formula  symmetry  system  theory  remark  result  expt.
Zr3C2Sn  P63/mmc, no. 194  -  r²SCAN  -  lattice constant a 3.372 Å; lattice constant c 20.01 Å  a = 3.359, c = 19.876 Å
Y2ZnAl  P4/mmm  -  HSE  -  density of states within about 0.4 eV of the Fermi level 0.468 states/eV per atom  -
intermetallic MgCd3Hf4Bi4  Amm2, no. 38  -  r²SCAN  -  density 10.73 g/cm³; mean distance to the nearest neighbour 3.058 Å; lattice constant c 14.82 Å; mean distance from Mg to its 9 nearest neighbours 3.138 Å; mean distance from Cd to its 9 nearest neighbours 3.116 Å  -
intermetallic Au5Sn4  I4/m, no. 87  (0 0 1)-oriented surface, 8.1 Å thin film  HSE  doubtful  density of states within about 0.2 eV of the Fermi level 0.352 states/eV per atom  -
intermetallic TiV2Ru  F-43m, no. 216  neutral vanadium antisite on the Ru site, 32 atoms per supercell, pure elements as reference  rev-vdW-DF2  doubtful: it includes the strain energy of another functional's geometry  defect formation energy 1.14 eV  -
Tl2PtCl5Br  I4mm, no. 107  (1 0 0)-oriented surface, 13.8 Å thin film  LDA  doubtful: it includes the strain energy of another functional's geometry  surface energy 0.16 J/m2  -
La2PTe  R3m, no. 160  neutral Te self-interstitial, 28 atoms per supercell, pure elements as reference  TM  doubtful: it includes the strain energy of another functional's geometry  defect formation energy 0.64 eV  -
intermetallic HfIr5Al4  P4/mmm, no. 123  (1 1 0)-oriented surface, 8.4 Å thin film  HSE  -  calculated band gap 0.00 eV  -
calcium lead telluride (CaPb2Te3)  Immm, no. 71  (0 1 0)-oriented surface, 6.4 Å thin film  GGA-PBEsol  -  calculated smallest direct gap 1.375 eV  -
strontium lanthanum zirconium oxide (SrLa2ZrO6)  R3, no. 146  neutral Sr antisite on the La site (site 1 of 2), 70 atoms per supercell, pure elements as reference  mBEEF  doubtful: it includes the strain energy of another functional's geometry  defect formation energy 4.15 eV  -
vanadium selenide (V2Se3)  P21/m, no. 11  (0 1 0)-oriented surface, 8.2 Å thin film  r²SCAN  -  surface energy 0.73 J/m2  -
Hf5Pd3  P4/mmm  (110) surface, 11.4 Å film  r²SCAN+SOC  -  calculated band gap 0.00 eV  -
AlInO3  C2/m  -  mBJ  -  mean electron mass 0.39 m_e  -
β-RbCrCl3  C2/m, no. 12  (1 0 0)-oriented surface, 18.0 Å thin film  AM05  not the ground state; doubtful: it includes the strain energy of another functional's geometry  surface energy 0.14 J/m2  -
intermetallic Ca4PdIn  C2/c, no. 15  (0 0 1)-oriented surface, 11.2 Å thin film  r²SCAN  -  density of states within about 0.2 eV of the Fermi level 0.556 states/eV per atom  -
thallium bismuth telluride (Tl5BiTe4)  C2/m, no. 12  (1 0 0)-oriented surface, 9.6 Å thin film  GGA-PBEsol  -  surface energy 0.16 J/m2  -
TaWGe  P-62m  (10-10) surface, 18.3 Å film  optB88-vdW  doubtful: it includes the strain energy of another functional's geometry  surface energy 2.42 J/m2  -
intermetallic Ta5Nb2Co6  R-3m, no. 166  (10-11)-oriented surface, 12.6 Å thin film  r²SCAN+rVV10  doubtful: it includes the strain energy of another functional's geometry  surface energy 3.49 J/m2  -
Mg3La2Zn3  R3m  neutral Zn vacancy (site 1 of 3), 32-atom cell, from the pure elements  HSE  doubtful: it includes the strain energy of another functional's geometry  defect formation energy 0.71 eV  -
WReO6  Amm2  sheet, 2 layers  rev-vdW-DF2  -  density of states within about 0.2 eV of the Fermi level 0.344 states/eV per atom  -
intermetallic Ta4Al5  I4/mmm, no. 139  neutral H interstitial defect, cell size N_atoms = 27  GGA-PBEsol  -  density of states within about 0.4 eV of the Fermi level 0.427 states/eV per atom  -
B4P2AsSb  Cm, no. 8  (0 1 0)-oriented surface, 6.7 Å thin film  HSE03  -  calculated band gap 1.05 eV  -
Sn4S3Se4Te  R3m, no. 160  -  PBEsol0+SOC  -  calculated widest gap near the Fermi level 1.091 eV; calculated gap between filled and empty levels 1.091 eV  -
barium strontium lead fluoride (BaSrPbF6)  Imm2, no. 44  -  r²SCAN  -  density 5.689 g/cm³; mean distance to the nearest neighbour 2.538 Å; lattice constant a 4.226 Å; lattice constant b 5.975 Å; lattice constant c 12.63 Å; mean distance from Ba to its 8 nearest neighbours 2.648 Å  -
Y4CNSe2  P2/m, no. 10  N-site B, substitution level 1/4  HSEsol  -  density of states within about 0.4 eV of the Fermi level 0.145 states/eV per atom  -
intermetallic Nb2Pd  Fmmm, no. 69  (1 0 0)-oriented surface, 7.2 Å thin film  HSE  -  density of states within about 0.2 eV of the Fermi level 0.702 states/eV per atom  -
intermetallic Fe7Co2  P-3m1, no. 164  (0001)-oriented surface, 21.8 Å thin film  r²SCAN+rVV10  -  work function 3.78 eV  -
intermetallic Sc2HfRu3  P-3m1, no. 164  Ru-site Ni (next to 1 Hf and 7 Sc), substitution level 1/18  r²SCAN  -  lattice constant a 4.530 Å; lattice constant c 11.07 Å; mean distance from the doped site to its 8 nearest neighbours 2.776 Å; change in volume per atom -0.217 %  -
Cr2SbTe6  P-31m, no. 162  -  HSE  not the ground state  net moment 0.55 μB/atom  -
NiSn2  Pnma  -  GGA-PBEsol  -  lowest optical phonon at the zone centre (negative if imaginary) 27.40 cm⁻¹  -
high-pressure orthorhombic iron tetraphosphide  -  -  HSE  doubtful: it includes the strain energy of another functional's geometry  energy of formation -0.26 eV/atom  -
indium aluminum gallium phosphide (In6AlGa3P10)  C2, no. 5  -  r²SCAN  -  energy of formation -0.43 eV/atom  -